First-principles data

A two-dimensional crystal of ZrSnSe$_4$ (P2/m) (1 monolayer) was studied in r²SCAN+D3(BJ)+SOC, where its D(E) averaged from about 0.2 eV below to about 0.2 eV above E$_F$ equals 0.165 states/eV per atom.

A (110)-oriented slab of InP (~8 Å thick) was studied in LAK, where its ionization potential equals 5.6 eV.

K (Fm-3m) was studied in r²SCAN, where its calculated band gap equals 0.0 eV. Experiment gives K (Im-3m) a band gap of 0 eV (a metal, no gap).

LiCdSn (P63/mmc) was studied in GGA-PBE, where its D(E) averaged from about 0.2 eV below to about 0.2 eV above E$_F$ equals 0.387 states/eV per atom.

A neutral As vacancy in Ga2AlP2As (P3m1) (24-atom cell, from the pure elements) was studied in r²SCAN (remark: doubtful), where its formation enthalpy equals 4.2 eV.

Within GGA-PBE, a (001)-oriented surface of Y$_5$Ru$_2$ (C2/c) (3.6-Å-thick slab) is found to have a workfunction of 2.1 eV.

Fe$_{Ni}$ in Ni (substituted fraction x = 1/27) was studied in GGA-PBE, where its lattice parameter a equals 3.522 Å, its average distance from the dopant site to its 12 nearest neighbors equals 2.483 Å and its change in average atomic volume equals 0.210 %.

Within optB88-vdW, a (010)-oriented surface of ordered Zr$_{0.5}$Ti$_{0.5}$Si (Pmc2$_1$) (10.4-Å-thick slab) is found to have a workfunction of 4.1 eV.

Neutral V$_{O}$ in rhombohedral perovskite LaAlO$_3$ (40-atom cell, μ$_i$ = μ$_i$(pure element)) was studied in r²SCAN (remark: doubtful: it includes the strain energy of another functional's geometry), where its formation enthalpy equals 6.7 eV.

SnGeTi2O8 (P3) was studied in r²SCAN (remark: doubtful: the cell and its end members may not have kept one structure), where its energy relative to the composition-weighted average of GeTiO$_4$ and SnTiO$_4$ in their P312 forms equals 1.143 meV/atom.

Within LDA, a (110)-oriented surface of NbZrCN (P4/mmm) (4.5-Å-thick slab) is found to have a calculated band gap of 0.0 eV.

Within MACE-MPA-0 (machine-learned potential), HfNbZrTiO$_8$ (I$\bar{4}$) is found to have a volume per atom of 11 Å³ per atom.